Q: What does PBE give for Li2GeO3 (100) [Cmc2_1, no. 36] (4.8 Å thick)?
A: The theoretical smallest direct gap is 3.758 eV.
As measured, bulk Li2GeO3 (Cmc21) has an optical gap of 6.0 eV.